Relaxed structures from a DFT study of Ag on Bi's site in SrBi2Ta2O9 (Cmc21)

They can include metastable forms and reference structures, such as a clean host or a free molecule. Learned potentials proposed many of the starting structures, and made any amorphous part.

A periodic cell (AgBi15O72Sr8Ta16, charge +4), relaxed in DD-RSH-CAM with forces of up to 0.13 eV/Å left:
112
Lattice="0 0 -11.1166 0 11.1055 -5.5583 12.5713 -2.7764 0" pbc="T T T"
O 1.682 8.298 -15.454
O 10.594 8.317 -15.483
O 6.213 8.5 -14.997
O 8.688 4.467 -14.152
O 3.885 7.307 -14.154
Ta 10.52 4.138 -14.009
O 0.031 6.67 -14.035
Ta 2.054 6.899 -13.977
Sr 0.002 9.693 -14.049
Bi 7.42 6.978 -13.528
Bi 4.974 9.637 -13.408
Bi 4.943 3.908 -13.271
O 10.528 2.674 -12.732
O 2.237 5.418 -12.712
O 10.889 5.496 -12.671
O 10.461 8.257 -12.729
O 1.697 8.257 -12.645
O 6.579 2.827 -12.318
O 6.397 5.489 -12.258
O 6.205 8.259 -12.308
O 8.735 0.861 -11.423
O 0.096 4.332 -11.353
Sr 12.559 -1.482 -11.256
Ta 10.541 1.305 -11.262
O 3.923 3.246 -11.332
O 8.688 6.52 -11.26
Sr 0.015 6.859 -11.257
Ta 10.631 6.94 -11.259
O 3.918 9.319 -11.28
O 0.001 9.968 -11.349
Ta 2.048 4.048 -11.222
Ta 2.084 9.689 -11.235
O 6.928 3.014 -11
Bi 7.379 -1.067 -10.635
Bi 7.58 4.955 -10.622
Bi 4.88 7.294 -10.588
Ag 4.888 1.516 -10.506
O 1.959 -0.032 -9.954
O 10.624 2.715 -9.972
O 2.134 5.508 -9.951
O 10.941 -0.05 -9.905
O 1.625 2.74 -9.885
O 10.938 5.551 -9.928
O 1.657 8.312 -9.914
O 10.503 8.339 -9.943
O 6.037 0.213 -9.551
O 6.176 8.544 -9.527
O 6.222 5.765 -9.428
O 8.655 4.389 -8.974
O 3.937 1.708 -8.828
O 8.641 -1.051 -8.623
O 12.532 3.91 -8.557
O 3.877 7.346 -8.563
Ta 10.448 -1.391 -8.482
Ta 2.01 1.341 -8.479
Sr 12.57 1.359 -8.47
Ta 10.56 4.129 -8.525
Ta 2.066 6.93 -8.473
O 0.058 1.131 -8.442
Sr 12.56 6.922 -8.442
Bi 4.945 9.68 -7.761
Bi 7.548 1.266 -7.701
Bi 4.984 4.155 -7.618
Bi 7.475 6.958 -7.642
O 2.163 -0.107 -7.187
O 10.466 2.719 -7.207
O 2.043 5.487 -7.191
O 10.739 5.48 -7.155
O 10.517 8.269 -7.17
O 10.849 -0.053 -7.132
O 1.849 2.698 -7.123
O 1.663 8.249 -7.122
O 6.269 2.713 -6.782
O 6.319 -0.143 -6.748
O 6.226 5.566 -6.658
O 6.268 8.403 -6.69
O 8.636 1.098 -5.849
O 3.941 3.969 -5.789
O 0.008 4.319 -5.837
O 12.544 7.074 -5.829
O 3.882 9.347 -5.803
Sr 0.005 1.404 -5.7
Ta 10.508 1.361 -5.703
Sr 12.555 4.122 -5.691
Ta 2.038 4.154 -5.676
O 8.624 6.674 -5.744
Ta 10.499 6.897 -5.676
Ta 2.022 9.644 -5.675
Bi 7.451 -1.253 -5.086
Bi 4.919 7.179 -4.976
Bi 5.01 1.588 -4.917
Bi 7.507 4.385 -4.878
O 2.09 0.011 -4.393
O 10.836 0.001 -4.361
O 1.724 2.775 -4.367
O 10.579 2.779 -4.402
O 10.882 5.526 -4.352
O 2.016 5.557 -4.376
O 6.329 0.172 -3.977
O 6.273 5.787 -3.865
O 6.185 2.978 -3.835
O 0.012 1.137 -3.036
O 3.91 1.807 -2.987
Ta 10.508 -1.407 -2.908
O 8.656 -0.997 -2.922
Ta 2.033 1.362 -2.894
Sr 0.003 4.137 -2.922
Bi 7.7 1.053 -2.318
O 2.058 -0.084 -1.629
O 10.964 -0.068 -1.581
O 1.657 2.704 -1.578
O 6.163 0.108 -1.161

A periodic cell (AgBi15O72Sr8Ta16, charge +2), relaxed in DD-RSH-CAM with forces of up to 0.18 eV/Å left:
112
Lattice="0 0 -11.1166 0 11.1055 -5.5583 12.5713 -2.7764 0" pbc="T T T"
O 1.668 8.367 -15.455
O 10.554 8.391 -15.499
O 6.311 8.339 -15.051
O 12.538 3.978 -14.156
O 8.669 4.474 -14.172
O 3.891 7.235 -14.161
Ta 10.531 4.181 -14.015
Ta 2.048 6.976 -14.028
Sr 12.557 6.95 -14.04
Bi 7.484 6.82 -13.55
Bi 5.036 9.547 -13.405
Bi 4.981 4.008 -13.311
O 10.539 2.74 -12.723
O 1.758 2.773 -12.671
O 10.867 5.525 -12.672
O 1.92 5.564 -12.731
O 1.684 8.336 -12.685
O 10.506 8.29 -12.734
O 6.386 5.414 -12.372
O 6.078 2.527 -12.318
O 6.224 8.13 -12.335
O 3.908 4.173 -11.471
O 12.558 7.197 -11.358
O 8.679 1.035 -11.341
Sr 0.015 1.409 -11.266
O 0.016 4.361 -11.277
O 8.695 6.474 -11.255
O 3.914 9.377 -11.344
Ta 10.492 1.391 -11.228
Ta 2.079 4.197 -11.239
Sr 0.018 6.917 -11.244
Ta 10.58 6.962 -11.239
Ta 2.096 9.715 -11.247
Ag 5.593 1.145 -10.886
Bi 7.743 4.659 -10.74
Bi 5.045 7.085 -10.667
Bi 7.567 -1.364 -10.631
O 2.031 0.03 -9.95
O 10.513 8.388 -9.951
O 10.892 0.023 -9.877
O 1.813 2.81 -9.883
O 10.523 2.843 -9.947
O 2.048 5.628 -9.927
O 10.95 5.598 -9.9
O 1.685 8.376 -9.904
O 6.341 5.671 -9.591
O 6.223 8.454 -9.551
O 6.237 -0.125 -9.524
O 4.743 2.26 -9.528
O 8.653 -1.075 -8.584
O 4.046 1.531 -8.6
O 8.706 4.633 -8.623
Ta 10.479 -1.36 -8.471
O 0.062 1.184 -8.537
Ta 1.997 1.384 -8.49
Sr 0.016 4.203 -8.488
Ta 10.529 4.207 -8.469
O 0.012 6.736 -8.53
Ta 2.043 6.981 -8.46
O 3.907 7.403 -8.517
Sr 0.014 9.771 -8.456
Bi 7.544 1.152 -7.752
Bi 7.575 6.776 -7.791
Bi 4.917 9.383 -7.849
Bi 5.001 4.107 -7.679
O 2.122 -0.015 -7.177
O 10.521 2.758 -7.185
O 2.077 5.54 -7.173
O 10.536 8.321 -7.181
O 10.898 -0.03 -7.129
O 1.777 2.76 -7.133
O 10.894 5.55 -7.109
O 1.652 8.326 -7.119
O 6.281 2.673 -6.866
O 6.325 -0.19 -6.73
O 6.291 5.48 -6.73
O 6.26 8.224 -6.722
O 8.67 1.064 -5.9
O 3.941 3.932 -5.812
O 0.011 4.384 -5.82
O 8.672 6.669 -5.834
O 12.568 7.187 -5.774
O 3.876 9.291 -5.829
Sr 0.018 1.405 -5.672
Ta 10.531 1.397 -5.705
Ta 2.049 4.181 -5.685
Sr 12.561 4.171 -5.687
Ta 10.529 6.95 -5.691
Ta 2.055 9.714 -5.688
Bi 5.017 7.059 -5.053
Bi 7.533 -1.262 -4.989
Bi 5.069 1.537 -4.995
Bi 7.602 4.288 -4.991
O 2.026 0.048 -4.397
O 10.873 0.047 -4.354
O 1.707 2.826 -4.353
O 10.513 2.807 -4.407
O 2.016 5.599 -4.392
O 10.85 5.6 -4.343
O 6.353 2.863 -3.995
O 6.366 5.695 -3.988
O 6.353 0.144 -3.936
O 3.91 1.725 -3.109
O 8.665 -0.998 -3.008
O 0.011 1.219 -2.993
Ta 10.515 -1.342 -2.897
Ta 2.074 1.411 -2.907
Sr 0.014 4.198 -2.88
Bi 7.542 1.238 -2.308
O 2.064 -0.029 -1.621
O 10.891 -0.004 -1.554
O 6.352 -0.099 -1.113

A periodic cell (AgBi15O72Sr8Ta16, charge +1, net moment 1 μB), relaxed in DD-RSH-CAM with forces of up to 0.18 eV/Å left:
112
Lattice="0 0 -11.1166 0 11.1055 -5.5583 12.5713 -2.7764 0" pbc="T T T"
O 1.657 8.375 -15.458
O 10.476 8.372 -15.521
O 6.244 8.416 -15.087
O 12.55 3.969 -14.161
O 3.872 7.317 -14.159
O 8.673 4.586 -14.145
Ta 10.494 4.204 -14.019
Ta 2.027 6.975 -14.033
Sr 12.569 6.98 -14.012
Bi 5.058 3.85 -13.352
Bi 7.508 6.713 -13.443
Bi 4.981 9.494 -13.4
O 10.558 2.749 -12.728
O 1.643 2.768 -12.667
O 10.894 5.538 -12.661
O 1.951 5.558 -12.729
O 1.657 8.324 -12.677
O 10.539 8.292 -12.722
O 6.353 2.612 -12.379
O 6.286 5.351 -12.389
O 6.192 8.128 -12.312
O 3.894 3.957 -11.595
O 8.702 1.014 -11.424
O 8.661 6.571 -11.368
O 3.871 9.373 -11.406
Ta 2.021 4.193 -11.252
O 0.031 4.399 -11.263
O 12.555 7.181 -11.271
Sr 0.003 1.394 -11.215
Ta 10.498 1.389 -11.244
Sr 12.564 4.176 -11.245
Ta 10.488 6.94 -11.235
Ta 2.037 9.731 -11.241
Ag 6.117 1.382 -10.893
Bi 7.596 4.39 -10.596
Bi 5.002 7.115 -10.645
Bi 7.616 -1.392 -10.518
O 10.488 2.83 -9.953
O 2.066 0.04 -9.915
O 10.864 0.044 -9.89
O 1.789 2.822 -9.888
O 2.122 5.608 -9.94
O 10.875 5.591 -9.887
O 1.675 8.364 -9.894
O 10.462 8.391 -9.939
O 6.349 2.842 -9.572
O 6.331 5.729 -9.598
O 6.17 8.505 -9.573
O 6.361 0.033 -9.525
O 12.537 -1.59 -8.593
O 8.658 -1.108 -8.602
O 12.563 3.938 -8.57
O 8.669 4.562 -8.597
Ta 10.546 -1.374 -8.454
Ta 2.114 1.423 -8.454
Sr 12.557 1.408 -8.462
Ta 10.513 4.185 -8.463
Ta 2.047 6.984 -8.451
Sr 12.558 6.965 -8.466
O 3.882 7.433 -8.522
O 3.891 1.778 -8.253
Bi 4.968 3.721 -7.932
Bi 7.566 1.15 -7.778
Bi 7.491 6.713 -7.842
Bi 4.93 9.443 -7.812
O 1.974 -0.023 -7.152
O 10.49 2.743 -7.174
O 2.04 5.53 -7.17
O 10.494 8.296 -7.175
O 10.858 -0.022 -7.112
O 1.583 2.767 -7.121
O 10.893 5.525 -7.112
O 1.632 8.318 -7.115
O 6.33 -0.233 -6.755
O 6.322 5.353 -6.77
O 6.207 8.167 -6.76
O 6.242 2.541 -6.729
O 3.853 3.72 -5.879
O 8.663 1.01 -5.809
O 12.541 1.639 -5.759
O 8.661 6.542 -5.8
O 12.56 7.199 -5.767
O 3.853 9.29 -5.841
Sr 12.558 -1.396 -5.688
Ta 10.502 1.397 -5.673
Ta 2.039 4.15 -5.703
Sr 12.564 4.162 -5.675
Ta 10.505 6.936 -5.684
Ta 2.037 9.739 -5.671
Bi 7.474 -1.266 -5.106
Bi 4.969 1.568 -5.072
Bi 7.521 4.435 -5.135
Bi 4.983 7.085 -5.072
O 2.091 0.058 -4.368
O 10.472 2.822 -4.381
O 2.066 5.585 -4.39
O 10.873 0.039 -4.326
O 1.645 2.811 -4.341
O 10.883 5.598 -4.338
O 6.367 0.194 -4.022
O 6.139 3.015 -4.001
O 6.313 5.726 -4.013
O 12.559 -1.617 -2.997
O 8.659 -0.955 -2.954
O 3.873 1.887 -3.009
Ta 10.52 -1.368 -2.899
Ta 2.036 1.431 -2.895
Sr 12.559 1.442 -2.921
Bi 7.71 1.05 -2.444
O 2.056 -0.015 -1.605
O 10.927 -0.016 -1.554
O 6.352 -0.045 -1.152

A periodic cell (AgBi15O72Sr8Ta16), relaxed in DD-RSH-CAM with forces of up to 0.23 eV/Å left:
112
Lattice="0 0 -11.1166 0 11.1055 -5.5583 12.5713 -2.7764 0" pbc="T T T"
O 1.659 8.371 -15.451
O 10.492 8.376 -15.52
O 6.259 8.424 -15.093
O 3.877 7.304 -14.159
O 12.554 3.953 -14.147
O 8.665 4.56 -14.128
Ta 10.49 4.197 -14.018
Ta 2.036 6.961 -14.031
Sr 12.568 6.972 -14.013
Bi 7.524 6.715 -13.441
Bi 5.007 9.511 -13.4
Bi 4.973 3.987 -13.341
O 10.539 2.748 -12.729
O 1.689 2.762 -12.66
O 1.982 5.54 -12.726
O 10.89 5.53 -12.662
O 1.657 8.309 -12.674
O 10.515 8.286 -12.724
O 6.289 2.65 -12.41
O 6.309 5.402 -12.332
O 6.2 8.131 -12.324
O 8.692 1.02 -11.409
O 3.891 3.985 -11.438
O 8.668 6.561 -11.354
O 3.872 9.375 -11.408
O 0.001 4.391 -11.286
O 12.548 7.176 -11.302
Sr 0.005 1.403 -11.222
Ta 10.495 1.391 -11.242
Ta 2.066 4.179 -11.231
Sr 12.565 4.153 -11.24
Ta 10.499 6.939 -11.233
Ta 2.04 9.721 -11.248
Ag 6.09 1.417 -10.916
Bi 5.03 7.102 -10.658
Bi 7.592 4.417 -10.634
Bi 7.619 -1.354 -10.541
O 2.067 0.04 -9.915
O 10.862 0.043 -9.882
O 1.738 2.813 -9.871
O 10.487 2.836 -9.946
O 2.063 5.615 -9.925
O 10.886 5.591 -9.884
O 1.664 8.363 -9.893
O 10.476 8.388 -9.944
O 6.347 2.864 -9.594
O 6.331 5.718 -9.585
O 6.184 8.492 -9.577
O 6.362 0.062 -9.542
O 12.532 -1.605 -8.573
O 8.659 -1.113 -8.626
O 8.671 4.581 -8.587
Ta 10.546 -1.378 -8.456
Ta 2.112 1.422 -8.455
Sr 12.557 1.411 -8.467
O 12.556 3.943 -8.544
Ta 10.506 4.187 -8.459
Sr 12.56 6.974 -8.459
O 3.876 7.426 -8.525
Ta 2.043 6.982 -8.45
O 3.886 1.791 -8.286
Bi 4.986 3.737 -7.977
Bi 7.579 1.16 -7.798
Bi 7.507 6.692 -7.816
Bi 4.932 9.441 -7.824
O 1.984 -0.031 -7.157
O 10.481 2.742 -7.173
O 2.047 5.529 -7.166
O 10.502 8.298 -7.179
O 10.852 -0.026 -7.109
O 1.587 2.761 -7.112
O 10.89 5.529 -7.103
O 1.628 8.317 -7.108
O 6.359 -0.231 -6.773
O 6.267 2.564 -6.793
O 6.309 5.354 -6.753
O 6.211 8.177 -6.762
O 3.861 3.727 -5.869
O 8.663 1.018 -5.801
O 12.541 1.64 -5.767
O 8.663 6.608 -5.808
O 12.565 7.2 -5.762
O 3.853 9.288 -5.843
Sr 12.563 -1.398 -5.679
Ta 10.506 1.395 -5.671
Ta 2.051 4.146 -5.703
Sr 12.563 4.16 -5.672
Ta 10.499 6.94 -5.685
Ta 2.038 9.734 -5.67
Bi 7.504 -1.268 -5.08
Bi 4.996 1.582 -5.068
Bi 7.487 4.327 -5.108
Bi 5.014 7.079 -5.075
O 2.042 0.039 -4.375
O 10.474 2.825 -4.384
O 2.061 5.583 -4.391
O 10.883 0.042 -4.327
O 1.651 2.813 -4.334
O 10.877 5.597 -4.333
O 6.354 0.149 -4.006
O 6.243 2.905 -4.04
O 6.326 5.704 -3.995
O 3.874 1.774 -3.07
O 12.554 -1.605 -2.99
O 8.661 -0.954 -2.994
Ta 10.511 -1.361 -2.896
Ta 2.052 1.417 -2.901
Sr -0.001 4.202 -2.892
Bi 7.621 1.136 -2.475
O 2.05 -0.028 -1.606
O 10.908 -0.023 -1.549
O 6.314 -0.007 -1.169

A periodic cell (AgBi15O72Sr8Ta16, charge -1, net moment 1 μB), relaxed in DD-RSH-CAM:
112
Lattice="0 0 -11.1166 0 11.1055 -5.5583 12.5713 -2.7764 0" pbc="T T T"
O 1.66 8.36 -15.452
O 10.507 8.368 -15.514
O 6.24 8.426 -15.115
O 3.875 7.274 -14.171
O 12.548 3.943 -14.132
O 8.672 4.55 -14.142
Ta 10.494 4.188 -14.022
Ta 2.045 6.954 -14.034
Sr 0.005 9.748 -14.015
Bi 5.065 9.562 -13.454
Bi 4.988 3.991 -13.385
Bi 7.526 6.725 -13.432
O 10.504 2.735 -12.729
O 1.674 2.758 -12.662
O 1.98 5.533 -12.724
O 10.892 5.521 -12.664
O 1.666 8.305 -12.675
O 10.53 8.282 -12.728
O 6.261 2.649 -12.446
O 6.232 8.163 -12.351
O 6.312 5.406 -12.346
O 8.662 1.012 -11.358
O 3.888 3.959 -11.442
O 8.678 6.579 -11.372
O 3.878 9.365 -11.371
O 12.548 1.608 -11.298
O 12.557 7.171 -11.318
Ta 2.058 9.714 -11.251
Sr 0.002 1.395 -11.226
Ta 10.486 1.384 -11.24
Ta 2.071 4.166 -11.242
Sr 0.001 6.918 -11.243
Ta 10.51 6.934 -11.239
Ag 5.804 1.431 -10.823
Bi 5.034 7.156 -10.665
Bi 7.586 -1.284 -10.557
Bi 7.567 4.392 -10.606
O 2.067 0.03 -9.915
O 10.867 0.037 -9.884
O 1.724 2.804 -9.879
O 10.48 2.829 -9.945
O 2.037 5.596 -9.931
O 10.901 5.586 -9.89
O 1.661 8.354 -9.894
O 10.5 8.374 -9.944
O 6.337 5.756 -9.59
O 6.197 8.527 -9.57
O 6.376 2.964 -9.466
O 6.341 -0.013 -9.418
O 12.549 -1.607 -8.57
O 8.68 -1.098 -8.608
O 8.691 4.608 -8.599
O 3.878 7.348 -8.577
Ta 10.546 -1.381 -8.458
Ta 2.124 1.42 -8.464
Sr 12.568 1.403 -8.47
O 12.551 3.932 -8.547
Ta 10.517 4.184 -8.461
Ta 2.059 6.966 -8.462
Sr 0.002 9.748 -8.463
O 3.899 1.794 -8.354
Bi 5.018 3.816 -7.988
Bi 7.53 1.175 -7.84
Bi 7.518 6.72 -7.84
Bi 4.997 9.512 -7.818
O 2.013 -0.031 -7.156
O 10.474 2.74 -7.173
O 2.043 5.522 -7.16
O 10.509 8.287 -7.177
O 10.87 -0.031 -7.107
O 1.613 2.755 -7.11
O 10.904 5.524 -7.105
O 1.653 8.307 -7.113
O 6.231 2.575 -6.778
O 6.336 5.345 -6.795
O 6.203 8.151 -6.772
O 6.327 -0.185 -6.736
O 8.667 1.009 -5.795
O 12.537 1.631 -5.773
O 3.859 3.737 -5.801
O 8.677 6.595 -5.821
O 3.87 9.302 -5.818
O 0.001 9.968 -5.767
Sr 12.569 -1.406 -5.684
Ta 10.5 1.385 -5.678
Ta 2.056 4.14 -5.699
Sr 12.57 4.148 -5.676
Ta 10.506 6.935 -5.687
Ta 2.053 9.725 -5.677
Bi 7.525 -1.204 -5.069
Bi 5.005 1.596 -5.096
Bi 7.505 4.332 -5.119
Bi 5.016 7.084 -5.086
O 2.039 0.034 -4.372
O 10.485 2.817 -4.385
O 2.038 5.58 -4.388
O 10.886 0.032 -4.327
O 1.638 2.804 -4.33
O 10.886 5.589 -4.334
O 6.231 2.935 -4.052
O 6.341 0.176 -3.983
O 6.338 5.708 -4.025
O 3.868 1.78 -3.059
O 12.558 -1.612 -2.977
O 8.669 -1.005 -3.018
Ta 10.504 -1.369 -2.9
Ta 2.054 1.411 -2.906
Sr 12.564 1.418 -2.895
Bi 7.543 1.179 -2.369
O 2.059 -0.033 -1.601
O 10.882 -0.028 -1.547
O 6.312 -0.125 -1.191

A periodic cell (AgBi15O72Sr8Ta16, charge -2), relaxed in DD-RSH-CAM with forces of up to 0.11 eV/Å left:
112
Lattice="0 0 -11.1166 0 11.1055 -5.5583 12.5713 -2.7764 0" pbc="T T T"
O 10.528 8.358 -15.509
O 1.665 8.354 -15.45
O 6.214 8.458 -15.156
O 3.882 7.251 -14.18
O 12.554 3.937 -14.112
O 8.68 4.541 -14.145
Ta 10.502 4.18 -14.028
Ta 2.062 6.952 -14.034
Sr 0.01 9.747 -14.015
Bi 5.103 9.612 -13.509
Bi 5.022 3.968 -13.378
Bi 7.541 6.744 -13.414
O 10.497 2.734 -12.721
O 1.669 2.756 -12.658
O 2 5.526 -12.718
O 10.898 5.519 -12.667
O 1.684 8.302 -12.672
O 10.559 8.286 -12.727
O 6.252 8.195 -12.388
O 6.266 2.678 -12.346
O 6.321 5.424 -12.34
O 3.89 3.912 -11.405
O 8.692 6.619 -11.402
O 8.66 1.025 -11.318
O 12.548 1.615 -11.307
O 3.889 9.36 -11.343
Ta 2.08 9.709 -11.252
O 0.005 9.94 -11.326
Sr 0.002 1.379 -11.233
Ta 10.502 1.382 -11.238
Ta 2.071 4.16 -11.246
Sr 0.01 6.925 -11.248
Ta 10.52 6.929 -11.245
Ag 4.929 1.483 -10.732
Bi 5.06 7.18 -10.694
Bi 7.525 -1.195 -10.62
Bi 7.506 4.283 -10.604
O 2.087 0.025 -9.924
O 10.885 0.032 -9.887
O 1.706 2.8 -9.886
O 10.488 2.82 -9.938
O 2.03 5.586 -9.934
O 10.911 5.579 -9.895
O 1.668 8.352 -9.893
O 10.544 8.36 -9.943
O 6.325 5.727 -9.598
O 6.231 8.524 -9.583
O 6.321 0.006 -9.413
O 6.45 2.963 -9.331
O 8.699 -1.091 -8.598
O 0.002 1.167 -8.572
O 12.563 3.925 -8.554
O 8.712 4.609 -8.592
O 3.885 7.31 -8.608
Ta 10.528 -1.38 -8.464
Ta 2.108 1.414 -8.468
Sr 0.002 4.176 -8.457
Ta 10.524 4.184 -8.462
Ta 2.069 6.958 -8.469
Sr 0.011 9.746 -8.47
O 3.896 1.792 -8.425
Bi 7.443 1.244 -7.986
Bi 5.045 3.869 -7.978
Bi 7.534 6.704 -7.883
Bi 5.047 9.516 -7.863
O 2.034 -0.032 -7.155
O 10.493 2.741 -7.162
O 2.053 5.52 -7.159
O 10.525 8.285 -7.172
O 10.888 -0.031 -7.104
O 1.637 2.753 -7.107
O 10.928 5.522 -7.108
O 1.666 8.3 -7.115
O 6.297 -0.124 -6.751
O 6.358 5.33 -6.815
O 6.204 8.111 -6.802
O 6.204 2.581 -6.747
O 12.556 1.624 -5.764
O 3.868 3.763 -5.775
O 8.695 6.571 -5.84
O 3.88 9.303 -5.816
O 0.013 9.959 -5.766
O 8.683 0.997 -5.73
Sr 0.006 1.365 -5.686
Ta 10.49 1.374 -5.683
Ta 2.063 4.142 -5.695
Sr 0.004 6.913 -5.676
Ta 10.513 6.933 -5.692
Ta 2.068 9.712 -5.685
Bi 7.546 -1.114 -5.091
Bi 5.022 1.589 -5.108
Bi 7.511 4.324 -5.106
Bi 5.025 7.089 -5.104
O 2.054 0.033 -4.368
O 10.51 2.813 -4.379
O 2.028 5.58 -4.382
O 10.915 0.022 -4.326
O 1.655 2.797 -4.325
O 10.896 5.583 -4.334
O 6.327 0.19 -3.983
O 6.221 2.944 -4.031
O 6.35 5.716 -4.042
O 8.691 -1.053 -3.058
O 0.005 1.158 -2.966
O 3.882 1.777 -3.008
Ta 10.509 -1.373 -2.91
Ta 2.067 1.408 -2.905
Sr 12.568 1.413 -2.909
Bi 7.481 1.237 -2.233
O 2.067 -0.036 -1.595
O 10.876 -0.028 -1.544
O 6.34 -0.209 -1.217
